DFT results

Compound	Space group	System	Method	Remark	Highest phonon wavenumber at q = 0 (without LO–TO splitting) [cm-1]	lab value
tetragonal In₄CuAg	P4/mmm, tetragonal	-	r2SCAN meta-GGA	without LO-TO splitting	164	-
tetragonal GdAsO₄ (gadolinium(III) arsenate)	I4₁/amd, tetragonal	+3.38% [110]/[001] shear strain	r2SCAN meta-GGA	without LO-TO splitting	878	unstrained GdAsO4 (I41/amd): highest zone-centre phonon = 887 cm⁻¹ (polarised Raman)
L12 CdPt₃	-	biaxially strained by -1.6% in the (001) plane	GAM	without LO-TO splitting	196	-
cubic RuNb₂Ti	F-43m, cubic	9 GPa	PET-OMat-S (machine-learned potential)	without LO-TO splitting	260	-